{"formula": "pyrochroite MnH2O2", "sg": "P-3m1", "xc": "DFT (LDA)", "remark": "not the ground state", "elastic constant C33 [GPa]": 91.22, "elastic constant C44 [GPa]": 28.28, "largest spin moment on one atom [μB]": 4.809, "Poisson's ratio (Hill average)": 0.285, "experiment": "ordered moment = 4.95 μB (powder, for Mn, low-temperature magnetic structure determination)"}
{"formula": "ordered Sc0.5In0.5N", "sg": "R-3m", "xc": "vdW-DF-cx", "elastic constant C33 [GPa]": 347.3, "elastic constant C44 [GPa]": 86.74, "Poisson's ratio (Hill average)": 0.257, "longitudinal speed of sound in a polycrystal [km/s]": 7.219, "transverse speed of sound in a polycrystal [km/s]": 4.127, "elastic Debye temperature [K]": 594.6}